Calculated properties

Q: What does r2SCAN give for the (121) surface of SrRhO3 [Pnma]?
A: The workfunction is 5.19 eV.

Q: What does r2SCAN give for HgCdIn6Ge6Sb2O28 [P1]?
A: The volume per atom is 11.0 A^3/atom.

Q: What does r2SCAN give for K2BaAu4 [#71]?
A: The G is 10 GPa and the elastic modulus (E) is 27 GPa.

Task: estimate the r2SCAN result for the (110) surface of HfZn [Pm-3m].
Answer: workfunction 4.29 eV

Task: estimate the HSE06 result for Tl2GeO3 [#64].
Answer: calculated electronic band gap 3.02 eV

As measured, FeB (Pnma) has a volume of 8.23 Å³/atom (300 K, diffraction).
Q: What does r2SCAN give for β-FeB [#62]?
A: The volume per atom is 8.1 A^3/atom.

Q: What does r2SCAN give for Hf3N2 [Immm]?
A: The compression modulus is 215 GPa.

Task: estimate the HSE06 result for BaHfSeS2 [#62].
Answer: calculated electronic band gap 1.78 eV

Q: What does r2SCAN give for Sm3AlS6 [#36] (remark: 4f levels left out)?
A: The calculated electronic band gap is 2.49 eV.

Task: estimate the r2SCAN result for the (001) surface of HgAl4 [Pmmn].
Answer: surface energy per unit area 0.25 J/m^2

Experimentally, V2O5 (Pmmn) has a smallest direct gap of 2.3 eV (powder, diffuse reflectance).
Q: What does HSE06 give for α-V2O5?
A: The calculated smallest direct band-gap energy Eg,dir is 3.68 eV.

Task: estimate the r2SCAN result for the LiAlP2Se6(0001) surface [#163].
Answer: VBM depth below vacuum 6.24 eV

Q: What does HSE06+D3 give for (C3AsN3F8)3(C3AsN3IF7) [#1]?
A: The calculated smallest direct band-gap energy Eg,dir is 4.31 eV, the calculated Eg (with SOC) is 4.08 eV, the ρ_calc is 2.56 g/cc and the formation energy ΔEcp relative to the most competing phases is 153 meV atom⁻¹.

Q: What does r2SCAN give for the LaZr3C2N2(0001) surface [#166] (remark: on (0001), nearest to La and N)?
A: The r²SCAN co-adsorption energy of adjacent NH3 fragments is -1.68 eV.

Task: estimate the HSE06 result for ordered Cd0.5Zn0.5BeTe2 [#82].
Answer: valence-band Nv*K* at the HSE06 level 1.5, hole mass mh along the lowest-mass direction with the HSE06 hybrid functional 0.45 m_0, HSE06 hole effective mass along the heaviest direction 0.47 m_0, smallest HSE06-calculated vertical energy distance from the hole band to the next band near the VB edge 0.02 eV, assured hole complexity factor calculated with the HSE06 hybrid functional 1.5 and assured DOS mass md* for holes from HSE06 0.59 m_0

Q: What does HSE06 with spin-orbit coupling give for Na2BaPb2TeSe3 [R3m]?
A: The calculated electronic band gap is 1.17 eV.

Task: estimate the r2SCAN+rVV10 result for ordered K0.75Na1.25BaO2 [#164].
Answer: compression modulus 50 GPa

Task: estimate the r2SCAN result for CaCeTiN3 [#15].
Answer: formation enthalpy -1.60 eV/atom

Q: What does r2SCAN give for BiInSn6Te8 [Immm]?
A: The ρ_calc is 6.59 g/cc, the cohesion energy is 2.91 eV/atom and the electronic density of states at the Fermi level N(EF) is 0.09 per eV per atom.

Task: estimate the DD-r2SCANH with spin-orbit coupling result for InAlTeO6 [#163].
Answer: bandgap difference (lowest direct − fundamental, DD-r2SCANH) 0.13 eV

Q: What does r2SCAN give for CsTlZnB2O5 [P1]?
A: The elongation of the equilibrium morphology is 1.42 and the area fraction of the dominant facet family in the Wulff shape is 51 %.

Q: What does r2SCAN give for Ti4CuAu3 [P4mm]?
A: The formation enthalpy is -0.38 eV/atom.

Task: estimate the r2SCAN+U+rVV10 result for the Fe2Cr4O15(201) surface [#5].
Answer: surface energy per unit area 0.38 J/m^2

Q: What does r2SCAN+rVV10 give for LiIn2S3Cl [#212]?
A: The formation enthalpy is -1.13 eV/atom.